First-principles data

crystal, space group, system, theory, remark, E_form [eV atom⁻¹], expt.
ordered Ga0.5Al0.5N, "R3m, rhombohedral", -, DFT (LDA), -, -0.56, -
HfMoCN, "P3m1, trigonal", -, DFT-PBE, -, -0.62, -
IrPt, "R-3m, rhombohedral", -, DFT-PBE, -, 0.08, -
Ga3PAsSb, "P3m1, trigonal", -, DFT-PBE, -, -0.26, -
CoNi3Si8, Cmmm, -, DFT-r2SCAN, doubtful: it includes the strain energy of another functional's geometry, -0.39, -
ordered Ba0.5Sr0.5HfS3, "P-6m2, hexagonal", -, DFT-PBEsol, -, -1.78, -
GaAlS3, "Cm, monoclinic", -, PW91, -, -0.83, -
MgZnO2, Cm, Cm order with 50% unlike pairs, SevenNet-0 (machine-learned potential), -, -2.07, -
ScGaN2, R-3m, -, DFT-r2SCAN, -, -1.15, -
ZrV2H4, "I41/a, tetragonal", -, MS2, doubtful: it includes the strain energy of another functional's geometry, -0.39, -
TiNbO4, "P-4m2, tetragonal", -, SevenNet-0 (machine-learned potential), -, -2.65, -
SrZrO2, R3m, -, DFT-r2SCAN, -, -2.66, -
ordered Ta0.5Nb0.5STe, -, sheet, MACE-MPA-0 (machine-learned potential), -, -0.73, -
SnWS4, "P3m1, trigonal", -, rev-vdW-DF2, -, -0.49, -
Cu4SnP10, "R3m, rhombohedral", -, DFT-PBEsol, -, -0.15, -
LaZn2, Imma, -, DFT-PBEsol, -, -0.35, "formation enthalpy -101 kJ/mol (give or take 0.061, at 298 K, by solution calorimetry in tin)"